Computed values

With r2SCAN meta-GGA, we obtain for GeSi3 in P3m1 (uniaxially strained by +1.6% along [0001]) a calculated min. direct gap of 1.120 eV.
With DFT (PBE), we obtain for Ag2ClBr in P4/nmm a lowest ω_opt(Γ) (< 0 if imaginary) of 23.25 1/cm.
With r2SCAN meta-GGA, we obtain for baddeleyite (O2Zr) a crystal density of 5.778 g cm⁻³, a nearest-neighbor distance averaged over all atoms of 2.087 Å, a lattice parameter a of 5.154 Å, a b lattice parameter of 5.226 Å, a c-axis length of 5.331 Å and a conventional-cell β of 99.41 °. Experiment gives O2Zr (P21/c) a density of 5.73 g/cm³ (monoclinic, free from Hf) and a = 5.147, b = 5.204, c = 5.313 Å (X-ray powder diffraction, on the paper's own axes).
Calculations on rutile O2V in P42/mnm (uniaxially strained by +2% along [100]) with DFT (PBEsol) yield a total magnetic moment per atom of 0.33 μ_B/atom.
With DFT-LDA, we obtain for O2Sn in R32 a bulk modulus of 26 GPa. When O2Sn (P42/mnm) is measured, the bulk modulus is 212.3 GPa (adiabatic).
Calculations on ErZn5 in P6/mmm (-1.5% [0001] uniaxial strain, lateral dimensions fixed) with DFT (PBE) (remark: doubtful: the cells may be in different spin or electronic states, so their differences needn't come from the stated change) yield a total magnetic moment per atom of 0.43 μ_B/atom.
Calculations on patronite S4V with MACE-MPA-0 (machine-learned potential) (remark: doubtful: it includes the strain energy of another functional's geometry) yield a formation enthalpy of -0.53 eV atom⁻¹.
Calculations on MgS in Fm-3m (on the lattice of MgSe) with DFT (PBE) yield a nearest-neighbor distance averaged over all atoms of 2.754 Å and an average nearest-neighbor distance at the 6-coordinate S site of 2.754 Å.
Calculations on SrTiO3 in P4mm with GW (G₀W₀@LDA) yield a calculated band gap of 3.45 eV. Measurements on SrTiO3 (Pm-3m) find a band gap of 3.2 eV (powder, photoelectrochemical photocurrent spectrum).
With PET-OMAD-S+D3(BJ) (machine-learned potential), we obtain for Al2InO6Y in R32 (under biaxial strain of -3% in the (0001) plane) an E_strain of 28.99 meV/atom and a mean in-plane stress σ∥ (positive = tensile) of -16.48 GPa.
With DFT-LDA, we obtain for TaSTe in P-6m2 an atomic volume of 21.1 Å³/atom.
Calculations on Sb2SeTe2 in R3m with HSE06 hybrid DFT yield a calculated band gap of 0.32 eV. Experimentally, Sb2SeTe2 (alloy, R-3m) has a band gap of 0.42 eV (98 K, FTIR).
Calculations on GeO2Pb in P4/nmm with DFT-LDA yield a hole effective mass mh* harmonically averaged over directions of 1.255 m_0.
Calculations on AlGa3O6 in R3 with PBE+D3 yield an atomic volume of 9.6 Å³/atom.
Calculations on AlGaInP3 in P3m1 (under biaxial strain of -2% in the (0001) plane) with DFT (PBE) yield a lattice parameter a of 3.918 Å, a c-axis length of 9.936 Å, a crystal density of 3.827 g cm⁻³, a nearest-neighbor distance averaged over all atoms of 2.400 Å, a minimum first-shell distance around Al of 2.364 Å and a longest Al–neighbour distance in the first coordination sphere of 2.391 Å.
Calculations on hexagonal GaInO3 in P63/mmc (under biaxial strain of -1% in the (0001) plane) with DFT (PBEsol) yield an effective mass of electrons of 0.19 m_0.
With r2SCAN meta-GGA, we obtain for CInV2 in P63/mmc (under biaxial strain of +1.5% in the (0001) plane) an atomic volume of 13.5 Å³/atom.
Calculations on MoNb in Cmmm with DFT (PBE) yield a near-Fermi-level density of states (DOS, window half-width ≈ 0.2 eV) of 0.636 states/eV per atom and a mean carrier speed at the Fermi energy of 7.539 10⁵ m/s.
Calculations on GeHf3 in Pm-3n (at the lattice parameters of Nb3Ge) with r2SCAN meta-GGA yield a Hill-averaged Poisson ratio of 0.330, a longitudinal sound speed in the polycrystalline material of 4.612 km/s, a vt (polycrystal) of 2.323 km/s and an elastic Debye temperature θD of 301.4 K.
With MACE-MPA-0 (machine-learned potential), we obtain for SeTe2Zn3 in I-4m2 (atomic ordering with Imm2 symmetry) a configurational energy (I-4m2 ordering taken as zero) of 0.000 meV/atom.
Calculations on MnPtGa in F-43m with DFT (PBEsol) (remark: not the ground state) yield a total magnetic moment per atom of 1.24 μ_B/atom. Experiment gives MnPtGa (F-43m) a saturation moment per atom of 1.06 μB (C1_b half-Heusler).
With DFT (PBE), we obtain for Nb in Fm-3m a near-Fermi-level density of states (DOS, window half-width ≈ 0.2 eV) of 1.535 states/eV per atom, a mean carrier speed at the Fermi energy of 4.895 10⁵ m/s and a structural energy difference ΔE relative to the bcc phase of 324.6 meV/atom.
With AM05, we obtain for InN6Sc5 in Cmmm (under biaxial strain of +2% in the (100) plane) a hole effective mass mh* harmonically averaged over directions of 0.334 m_0.
With DFT (PBEsol), we obtain for CdCl2F2K2 in I4/mmm a hole effective mass mh* harmonically averaged over directions of 0.704 m_0.
With GFN1-xTB (tight binding), we obtain for AlAs3Ga2 in Imm2 (uniaxially strained by +2% along [010]) an E_strain of 2.110 meV/atom and an applied uniaxial stress (σ > 0 for tension) of 1.413 GPa.
Calculations on C3TiV2 in P-3m1 with PET-MAD-S 1.6 (machine-learned potential) yield a formation enthalpy of -0.75 eV atom⁻¹.
Calculations on InGaSe2 in R3m with PET-OMat-S+D3(BJ) (machine-learned potential) yield an atomic volume of 26.8 Å³/atom.
Calculations on TaWMo in Fmm2 (-3% uniaxial strain along [100]) with DFT (PBE) yield a near-Fermi-level density of states (DOS, window half-width ≈ 0.2 eV) of 0.482 states/eV per atom, a mean carrier speed at the Fermi energy of 7.645 10⁵ m/s, an E_strain of 16.95 meV/atom and an applied uniaxial stress (σ > 0 for tension) of -10.58 GPa.
Calculations on BaO6SrTi2 in Fm-3m (uniaxially strained by -2% along [001]) with CHGNet 0.3.0 (machine-learned potential) yield an atomic volume of 12.6 Å³/atom.
With DFT (PBE), we obtain for O8TiZr3 in I-42m (under biaxial strain of -1.5% in the (001) plane) an atomic volume of 11.1 Å³/atom.
With DFT-LDA, we obtain for Ag3In5SbSn3 in Amm2 a near-Fermi-level density of states (DOS, window half-width ≈ 0.4 eV) of 0.418 states/eV per atom.
Calculations on In2MnSnTe4 in I-42m with DFT (PBEsol) yield a lattice parameter a of 8.275 Å, a c-axis length of 6.803 Å, a crystal density of 6.515 g cm⁻³, a nearest-neighbor distance averaged over all atoms of 2.894 Å, a minimum first-shell distance around Mn of 2.708 Å and a longest Mn–neighbour distance in the first coordination sphere of 2.708 Å.